First-principles data

Task: estimate the PBEsol result for Au3Li (Pm-3m).
Answer: ρ_calc 15.72 g/cm^3, average nearest-neighbour interatomic distance 2.816 Å, cell length a 3.982 Å and mean distance d_avg of the 12 nearest atoms from the Li site 2.816 Å
In experiments on Au3Li (Pm-3m), a = 3.973 Å (diffraction).

Q: What does MACE-MPA-0 (machine-learned potential) give for SnGe2STe2 (#8) (uniaxial strain ∥ [010]: -1%)?
A: The energy relative to the unstrained structure is 0.304 meV atom⁻¹ and the applied uniaxial stress (σ > 0 for tension) is -0.343 GPa.

Q: What does Tersoff (force field) give for Si7C (P-43m) (-0.8% biaxial strain in the (111) plane)?
A: The mean atomic volume is 16.8 Å³/atom.

Q: What does PBE give for Nb6Zr2C3N5 (#156) (under biaxial strain of -3% in the (0001) plane)?
A: The cell length a is 2.980 Å, the unit-cell edge length c is 23.33 Å, the ρ_calc is 7.829 g/cm^3, the average nearest-neighbour interatomic distance is 2.239 Å, the d_min(Nb–first shell) is 2.209 Å and the maximum distance from Nb to its first-shell neighbors is 2.277 Å.

Task: estimate the PBEsol result for InCsI4 (#65).
Answer: formation energy -0.96 eV/atom

Q: What does MACE-MPA-0 (machine-learned potential) give for cubic gallium antimonide (uniaxial strain ∥ [111]: +2%)?
A: The energy relative to the unstrained structure is 3.177 meV atom⁻¹ and the applied uniaxial stress (σ > 0 for tension) is 1.705 GPa.

Task: estimate the PBE result for Si2As3PO14 (P1) (+2% biaxial strain in the (001) plane).
Answer: directionally averaged hole effective mass (harmonic mean) 2.353 m0

Task: estimate the PET-OMat-S (machine-learned potential) result for NbTa2C3 (#174).
Answer: mean atomic volume 12.3 Å³/atom